Simulation summary

formula & symmetry & system & method & remark & result & expt. \\
\hline
AlPS2Se2 & P-4 & neutral P vacancy, 24-atom cell & PBE0 & - & calculated largest energy gap near the Fermi level 1.888 eV; calculated HOMO-LUMO gap 0.620 eV; highest spin moment of any atom 0.159 μ_B & - \\
Cd$_{3}$BeS$_{3}$Se & R3m & - & HSE06 hybrid DFT & - & calculated largest energy gap near the Fermi level 2.517 eV; calculated HOMO-LUMO gap 2.517 eV & - \\
ScGe$_{2}$SbTe$_{5}$ & P3m1 & substitutional magnesium on the antimony site, 1 out of 4 & DFT-LDA & - & calculated largest energy gap near the Fermi level 0.691 eV; calculated HOMO-LUMO gap 0.000 eV & - \\
anatase-type zirconia & - & - & DFT (PBEsol) & - & calculated largest energy gap near the Fermi level 3.845 eV; calculated HOMO-LUMO gap 3.845 eV & ZrO2 (phase not stated): band gap 5.8 eV \\
rhombohedral alite (tricalcium silicate) & - & - & HSE06 hybrid DFT & - & calculated largest energy gap near the Fermi level 4.821 eV; calculated HOMO-LUMO gap 4.821 eV & - \\
ordered Cd$_{0.75}$Zn$_{0.25}$S$_{0.5}$Te$_{0.5}$ & Cmm2 & neutral cadmium vacancy (site 1 of 2), 32-atom supercell & r2SCAN meta-GGA & - & calculated largest energy gap near the Fermi level 0.750 eV; calculated HOMO-LUMO gap 0.750 eV & - \\
bismuth iron aluminum oxide (BiFe$_{2}$AlO$_{6}$) & R3 & neutral aluminum vacancy, 40-atom supercell & DFT (PBE) & - & calculated largest energy gap near the Fermi level 0.359 eV; calculated HOMO-LUMO gap 0.359 eV & - \\
scandium indium gallium oxide (ScInGa$_{2}$O$_{6}$) & R3 & substitutional cadmium on the gallium site (site 1 of 2), 1 out of 8 & DFT (PBEsol) & - & calculated largest energy gap near the Fermi level 2.224 eV; calculated HOMO-LUMO gap 0.000 eV & - \\
zinc-blende gallium phosphide & - & substitutional germanium on the phosphorus site, with 12.5% germanium & DFT (PBE) & - & calculated largest energy gap near the Fermi level 0.833 eV; calculated HOMO-LUMO gap 0.000 eV & undoped GaP (F-43m): band gap 2.24 eV (300 K) \\
In5P3As2 & Cm & neutral P vacancy (site 2 of 2), 30-atom cell & HSE06 hybrid DFT & doubtful & calculated largest energy gap near the Fermi level 0.616 eV; cell spin magnetic moment 0.500 μ_B; highest spin moment of any atom 0.115 μ_B & In5P3As2 (alloy, F-43m): band gap 0.93 eV (film, 4 K, photoluminescence) \\
SnSi4C5 & P3m1 & In substituting for Sn, 1 in 4 & DFT-LDA & - & calculated largest energy gap near the Fermi level 0.880 eV; calculated HOMO-LUMO gap 0.000 eV & - \\
2H-MoSe2 & P63/mmc & - & r2SCAN+D3(BJ) & - & calculated largest energy gap near the Fermi level 0.966 eV; calculated HOMO-LUMO gap 0.966 eV & band gap 1.11 eV \\
chromium(II) fluoride & P2$_{1}$/c & substitutional oxygen on the fluorine site, biaxial ε$_{∥}$ = -1.2% on (100), 6.25% O & DFT (PBE) & - & calculated largest energy gap near the Fermi level 0.269 eV; calculated HOMO-LUMO gap 0.142 eV & - \\
CdSnF6 & R-3 & neutral Sn interstitial, 32-atom cell & PBE0@PBE & - & calculated largest energy gap near the Fermi level 3.699 eV; calculated HOMO-LUMO gap 3.699 eV & - \\
GeSi$_{2}$ & P$\bar{3}$m1 & substitutional antimony on the germanium site, 1 out of 8 & DFT (PBEsol) & - & calculated largest energy gap near the Fermi level 0.327 eV; calculated HOMO-LUMO gap 0.000 eV & - \\
ordered Mg$_{0.75}$Zn$_{0.25}$O & Pm$\bar{3}$m & substitutional nitrogen on the oxygen site (next to 4 Mg and 2 Zn), with 12.5% nitrogen & HSE06 hybrid DFT & - & calculated largest energy gap near the Fermi level 1.955 eV; calculated HOMO-LUMO gap 0.000 eV; cell spin magnetic moment 0.994 μ_B; highest spin moment of any atom 0.448 μ_B & - \\
KCaCO$_{3}$F & P$\bar{6}$m2 & neutral oxygen vacancy, 28-atom supercell & r2SCAN meta-GGA & - & calculated largest energy gap near the Fermi level 3.765 eV; calculated HOMO-LUMO gap 3.765 eV & - \\
potassium platinum hydride (K$_{2}$PtH$_{4}$) & I4/mmm & substitutional rubidium on the potassium site, 1 out of 8 & HSE06@PBE & - & calculated largest energy gap near the Fermi level 3.797 eV; calculated HOMO-LUMO gap 3.797 eV & - \\
pyrargyrite (silver thioantimonite) & - & substitutional silicon on the antimony site, 1 out of 4 & DFT-LDA & doubtful & calculated largest energy gap near the Fermi level 0.483 eV & undoped Ag3SbS3 (pyrargyrite, R3c): optical gap 1.93 eV (single crystal, 300 K, synthetic crystal, absorption edge) \\
ordered GaTe$_{0.25}$Se$_{0.625}$S$_{0.125}$ & Pm & neutral selenium vacancy (site 2 of 5), 32-atom supercell & HSE06@PBE & - & calculated largest energy gap near the Fermi level 0.623 eV; calculated HOMO-LUMO gap 0.623 eV & - \\
Sn$_{2}$AsPCl$_{2}$ & Pm & substitutional sulfur on the arsenic site, with 12.5% sulfur & r2SCAN+D3(BJ) & - & calculated largest energy gap near the Fermi level 1.706 eV; calculated HOMO-LUMO gap 0.000 eV & - \\
Ba$_{2}$H$_{3}$NO$_{6}$ & P$\bar{6}$2m & - & r2SCAN+rVV10 & - & calculated largest energy gap near the Fermi level 2.929 eV; calculated HOMO-LUMO gap 2.929 eV & - \\
ordered Ge$_{1.5}$Si$_{1.5}$N$_{4}$ & R3 & neutral germanium vacancy, 28-atom supercell & r2SCANh & - & calculated largest energy gap near the Fermi level 1.837 eV; calculated HOMO-LUMO gap 1.371 eV; cell spin magnetic moment 4 μ_B; highest spin moment of any atom 0.590 μ_B & - \\
ordered W$_{0.25}$Mo$_{0.75}$S$_{0.75}$Se$_{1.25}$ & P3m1 & - & DFT-LDA & - & calculated largest energy gap near the Fermi level 0.294 eV; calculated HOMO-LUMO gap 0.294 eV & - \\
yttrium scandium nitride (YSc$_{5}$N$_{6}$) & P2/m & - & r2SCAN+rVV10 & - & calculated largest energy gap near the Fermi level 0.336 eV; calculated HOMO-LUMO gap 0.336 eV & - \\
rutile germanium dioxide & P4$_{2}$/mnm & substitutional fluorine on the oxygen site, biaxial ε$_{∥}$ = -1.6% on (001), 12.5% F & DFT (PBE) & - & calculated largest energy gap near the Fermi level 0.276 eV; calculated HOMO-LUMO gap 0.000 eV & undoped GeO2 (rutile, P42/mnm): band gap 4.68 eV \\
AlBP$_{2}$ & P$\bar{4}$m2 & - & DFT (PBEsol) & - & calculated largest energy gap near the Fermi level 0.502 eV; calculated HOMO-LUMO gap 0.502 eV & - \\
matlockite-type SrFCl & - & substitutional selenium on the chlorine site, 1 out of 8 & HSE06@PBE & - & calculated largest energy gap near the Fermi level 4.144 eV; calculated HOMO-LUMO gap 1.547 eV; cell spin magnetic moment 1 μ_B; highest spin moment of any atom 0.345 μ_B & - \\
zinc hafnium tin oxide (Zn$_{2}$HfSnO$_{6}$) & R3 & substitutional indium on the zinc site (site 2 of 2), 1 out of 8 & DFT (PBEsol) & - & calculated largest energy gap near the Fermi level 2.321 eV; calculated HOMO-LUMO gap 0.000 eV & - \\
ordered AlAs$_{0.5}$Sb$_{0.5}$ & R3m & substitutional selenium on the antimony site, 1 out of 7 & DFT-LDA & - & calculated largest energy gap near the Fermi level 0.553 eV; calculated HOMO-LUMO gap 0.000 eV & - \\
Pb3Sn2S4Se & Cm & neutral Sn-on-Pb antisite (site 3 of 3), 30-atom cell & B3LYP & doubtful: the k-points may have missed a band edge, or a crossing of bands & calculated largest energy gap near the Fermi level 1.141 eV; calculated HOMO-LUMO gap 1.141 eV & - \\
chromium silicon telluride & R$\bar{3}$ & - & HSE06 hybrid DFT & - & calculated largest energy gap near the Fermi level 0.604 eV; calculated HOMO-LUMO gap 0.604 eV; highest spin moment of any atom 3.399 μ_B & band gap 0.4 eV (layered rhombohedral R-3, single crystal, 300 K, UV-visible absorption), ordered moment 2.8 μB (rhombohedral van der Waals layered, single crystal, for Cr, 2 K, isothermal magnetization) \\